Simulation summary

1. tetragonal P1 Pd2 Si1 Sr1 [I4mm]: HSE12 (remark: without LO-TO splitting) highest-frequency Γ mode without LO–TO splitting 340 1/cm
2. monoclinic Al4 As4 Ga2 N1 P1 [Cm], under +1.5% shear between [001] and [010]: PBEsol+D3(BJ) calculated direct gap Eg,dir 0.273 eV
3. orthorhombic Ga1 Mg1 O4 Sc1 [Imma]: r2SCAN meta-GGA formation energy -2.97 eV/atom
4. SnCl2 [C2/m]: rVV10 lowest ω_opt(Γ) (< 0 if imaginary) 19.80 1/cm
5. cubic C8 Pb1 Si7 [F-43m]: DFT (PBEsol) bulk modulus B0 201 GPa
6. V3Ru [Immm]: DFT (PBEsol) V/N 12.9 A^3/atom
7. hexagonal Co1 Pd5 [P-62m], +0.75% biaxial strain parallel to (10-10): DFT-LDA electronic density of states near the Fermi level (within about 0.2 eV) 1.475 states/eV per atom, spin polarisation near the Fermi level -67.32 %, maximum local spin moment 2.105 μB
8. monoclinic Al1 Ba2 Zn2 [C2/m]: DFT-LDA electronic density of states near the Fermi level (within about 0.4 eV) 0.696 states/eV per atom
9. orthorhombic B2 Fe1 Mn3 [Fmm2]: PET-OMat-S (machine-learned potential) V/N 8.8 A^3/atom
10. MgHg2ZnTe4 [R3m]: HSE06 hybrid DFT calculated direct gap Eg,dir 0.897 eV
11. V [Im-3m], -1.5% uniaxial strain along [111]: MEAM (force field) V/N 13.9 A^3/atom [experiment: unstrained V (Im-3m): volume 13.85 Å³/atom (300 K, diffraction)]
12. orthorhombic Cu1 Ru2 Ti6 Zn3 [Cmmm]: r2SCAN+rVV10 formation energy -0.39 eV/atom